Computed values

r2SCAN+rVV10 run on AlF3 [Pm-3m], (110) surface finished: γ_surf = 1.2 J/m2
VASP (PBEsol with hybrid band edges) run on SnS doped to 10^16.3 cm⁻³ with potassium and grown at 300 °C with the anion chemical potential a fraction 1 of the way from the anion-poor to the anion-rich limit (remark: an upper limit) finished: log10 of the compensating charge density in e/cm³ = 12
HSE (33% exact exchange) with PBEsol spin-orbit shift run on ZnSe doped to 10^18.8 cm⁻³ with sodium, grown at 1000 °C in 10^−1 bar of hydrogen with the anion chemical potential a fraction 1 of the way from the anion-poor to the anion-rich limit, and subsequently annealed at 500 °C finished: acceptor transition level relative to the VBM = 0.0820 eV
GGA-PBE run on CaAl₄(112) surface [I4/mmm, no. 139] finished: γ_surf = 0.7 J/m2
HSE06 run on CF₃/As-modified Ge(111) (θ_CF₃ = 2/3, θ_As = 1/3) finished: ionization potential (IP) = 6.20 eV, electron affinity χ = 5.45 eV
rev-vdW-DF2 run on SnGeS2 [Pmc21] finished: D_calc = 4.62 g/cm3, ΔE vs. competing phases = 22 meV/atom
Our DFT code (PBE) run on Pt/Re/Ru(0001), 25 °C, 100 Pa finished: min. ΔEex with the 2nd layer = 1.09 eV, ΔE‡(O + H) = 0.64 eV, barrier to reaction between OH and H = 0.43 eV, log₁₀(t_clean/s) = -0.62
r2SCAN+rVV10 run on CsAg₃MgTe₃(001) surface [Pmm2, no. 25] (remark: may be polar) finished: γ_surf = 0.5 J/m2
r²SCAN run on AuBe5-type UNi₅ finished: V/N = 13 Å³ per atom
r2SCAN+rVV10 run on CsSrPd₃Sb₃(001) surface [C2/m, no. 12] finished: γ_surf = 0.1 J/m2
r²SCAN run on Ga₅Te₈(001) surface [P4̄2m, no. 111] finished: work function Φ = 5.2 eV
learned potential, on a structure that it relaxed and DFT didn't run on NdRh2Ge2 [I4/mmm], (001) surface finished: C adsorption energy from a machine-learned potential (structure relaxed with the same potential) = 3.61 eV, energy of adsorption of CH₃ from a machine-learning force field (MLFF) at the MLFF-relaxed geometry = 0.59 eV, carbon adsorption energy minus CH₃ adsorption energy, relaxed and evaluated with a machine-learning interatomic potential = 3.01 eV
Our DFT code (PBEsol) run on InP: InP with 1 P, 1 Si, 1 Zn and 1 H added, and 2 In removed, structure fd95ec finished: total energy change from the initial state = -2.93 eV
Our DFT code (r2SCAN) run on WSe₂ doped to 10^20.56 cm⁻³ with niobium and grown at 800 °C with the anion chemical potential a fraction 0.3 of the way from the anion-poor to the anion-rich limit (remark: an upper limit) finished: log10 of the compensating charge density in e/cm³ = 12
HSE06, with the vacuum from r2SCAN+rVV10 run on orthorhombic GeS [Pnma], (100) surface finished: ionization energy I from DFT-HSE06 = 5.12 eV, electron affinity χ calculated with HSE06 = 3.51 eV; vs experiment: GeS (Pnma): electron affinity = 4.11 eV (photoemission ionisation energy minus band gap); GeS (orthorhombic (GeS-type, Pnma)): ionisation energy = 5.7 eV (photoemission)
HSE (25% exact exchange, 33% in cubic BN) run on BAs, doped with 10^17.7 cm⁻³ Be, grown at 900 °C with anion share 1 finished: acceptor transition level relative to the VBM = 0.0488 eV